r²SCAN run on CdSnAs2 (P-4m2) (remark: without LO-TO splitting) finished: top zone-centre optical mode = 225 cm-1
HSE06 run on HfZn3 (I4/mmm) finished: average volume per atom = 16 Å3/atom
GGA-PBEsol run on CaSn2 (P21/m) finished: density of states within about 0.4 eV of the Fermi energy = 0.542 states/eV per atom
mTASK run on LiLuOS (P4/nmm), on the lattice of LiLaOS finished: calculated direct gap E_g,dir = 4.932 eV
r²SCAN run on Ca2CoO3 (P-3m1) finished: highest spin moment of any atom = 2.650 Bohr magnetons
r²SCAN run on Ba3Lu2S6 (I4/mmm) (remark: without LO-TO splitting) finished: top zone-centre optical mode = 360 cm-1
r²SCAN run on PbSn5Se6 (C2/m), +1.2% shear, axes [001] and [010] finished: mean distance to the closest neighbouring atom = 2.987 Å, minimum distance from Pb to its nearest neighbors = 3.057 Å, distance from Pb to its farthest first-shell neighbor = 3.077 Å
r²SCAN+D4 run on CuInSiS4 (I-4), +1% biaxial strain in the (001) plane finished: softest optical mode frequency at q = 0 (negative if unstable) = 84.85 cm-1, relative permittivity ε_r (electronic contribution, averaged over directions) = 6.248, static refractive index n(0) averaged over directions = 2.499
GFN1-xTB (tight binding) run on TiSi3C4 (P-4m2) finished: calculated direct gap E_g,dir = 0.918 eV
Stillinger-Weber (force field) run on ZnSe (P6222) finished: average volume per atom = 22 Å3/atom [experiment: ZnSe (F-43m): volume = 22.55 Å³/atom (diffraction)]
LDA run on NaRb2TeF (P4/mmm) finished: calculated bandgap = 1.1 eV
GAM run on Ti3Pt4 (I4/mmm) finished: ΔE_f = -0.6 eV atom⁻¹
AM05 run on Ba3SnS4 (Pmm2) finished: G_VRH = 22.21 GPa, E_VRH = 57.00 GPa, Poisson's ratio (Voigt–Reuss–Hill average) = 0.283, longitudinal sound speed in the polycrystalline material = 4.068 km s⁻¹, isotropic aggregate V_S = 2.238 km s⁻¹
MACE-MPA-0 (machine-learned potential) run on LaYCdZn (P4mm) finished: G_VRH = 22.46 GPa, E_VRH = 58.09 GPa, elastic stiffness c11 = 64.07 GPa, elastic stiffness c12 = 35.23 GPa, elastic stiffness c13 = 40.41 GPa, elastic stiffness c33 = 61.87 GPa
PBEsol+D3 run on K2PbSe2O8 (R-3m), -2.4% biaxial strain parallel to (11-20) finished: average volume per atom = 15 Å3/atom
PBEsol+D3 run on Ba4BiTe2Br (I4/mmm) finished: calculated bandgap = 0.7 eV